Simulation summary

Q: What does GGA-PBE give for InAl4P5 (space group R3m)?
A: The ΔHf is -0.53 eV/atom.

Task: estimate the PET-OMAD-S (machine-learned potential) result for V2SeS (space group Pmmn) (-1.6% biaxial strain in the (010) plane).
Answer: V/N 13.7 Å³/atom

Task: estimate the r2SCAN meta-GGA result for Ni3Si5Bi (space group P3m1) (remark: doubtful: it includes the strain energy of another functional's geometry).
Answer: ΔHf -0.21 eV/atom

Experimentally, ZnO (P63mc) has a density of 5.6 g/cm³ (zincite) and a = 3.24, c = 5.19 Å (wurtzite, varistor ceramic main phase, small amount of Co dissolved).
Q: What does GGA-PBE give for wurtzite zinc monoxide (space group P6_3mc)?
A: The ρ is 5.477 g/cm^3, the average nearest-neighbour interatomic distance is 1.999 angstrom, the cell parameter a is 3.281 angstrom, the lattice parameter c is 5.294 angstrom and the average O-site bond length (4 nearest neighbors) is 2.001 angstrom.

Q: What does LAK give for AlVC2 (space group R3m) (remark: doubtful: it includes the strain energy of another functional's geometry)?
A: The ΔHf is 0.01 eV/atom.

Task: estimate the HSE06@PBE result for GeSi2O6 (space group C2) (+1.5% uniaxial strain along [001]).
Answer: calculated band-gap energy 6.47 eV

Task: estimate the vdW-DF-C09 result for BaSrZrTiO6 (space group Pmm2) (+0.75% uniaxial strain along [001]).
Answer: V/N 13.4 Å³/atom

Q: What does GGA-PBEsol give for Sr3VMnO8 (space group R3m) (+2% biaxial strain in the (0001) plane)?
A: The total magnetic moment per atom is 0.15 Bohr magnetons per atom.

When Cu (Fm-3m) is measured, the shear modulus is 48.3 GPa (fcc), the Young's modulus is 117 GPa (bulk material), the C11 is 168.4 GPa (single crystal, 300 K), the C12 is 121.4 GPa (cubic, single crystal, 298 K), the C44 is 75.4 GPa (at room temperature, by averaging published measurements, on single crystals) and the Poisson's ratio is 0.33 (fcc, polycrystal).
Task: estimate the GGA-PBEsol result for copper (Cu) (space group Fm-3m) (remark: doubtful).
Answer: arithmetic mean of the Voigt and Reuss shear moduli 61.89 GPa, polycrystalline Young's modulus (Hill) 166.1 GPa, c11 217.0 GPa, c12 153.9 GPa, c44 96.86 GPa and Poisson's ratio from the Hill-averaged bulk and shear moduli 0.342

Task: estimate the HSE06 hybrid DFT result for manganese monosulfide (MnS) (space group I-4m2) (+1% biaxial strain in the (001) plane).
Answer: total magnetic moment per atom 0.00 Bohr magnetons per atom

Task: estimate the PET-OMat-S (machine-learned potential) result for FePtNi6 (space group P4/mmm).
Answer: V/N 11.6 Å³/atom

Task: estimate the rigid-ion Morse (force field) result for ZrGeSi4O12 (space group C2) (remark: without LO-TO splitting).
Answer: highest-frequency Γ mode without LO–TO splitting 1061 1/cm

Task: estimate the PBEsol+D3(BJ) result for alpha-SnCN2H5I3 (space group Amm2) (-1.5% uniaxial strain along [010]).
Answer: calculated band-gap energy 0.71 eV

Task: estimate the GFN1-xTB (tight binding) result for WMo2S4Se2 (space group Cm) (+1.5% uniaxial strain along [010]) (remark: doubtful).
Answer: me* 0.90 m₀

Task: estimate the PBE+D3(BJ) result for TaMo3S6Se2 (space group Imm2) (+2% uniaxial strain along [100], other dimensions held).
Answer: strain energy per atom 4.547 meV atom⁻¹ and uniaxial tensile stress (negative in compression) 3.914 GPa

Task: estimate the PBE+U result for SrMnZnF6 (space group P-31c).
Answer: ΔHf -3.27 eV/atom